Computed values

AlN (F4̄3m) by r²SCAN+rVV10 (remark: without LO-TO splitting) => top optical phonon 667 cm⁻¹ [lab value: AlN (F-43m): highest zone-centre phonon 646 cm⁻¹ (film, infrared spectroscopic ellipsometry)]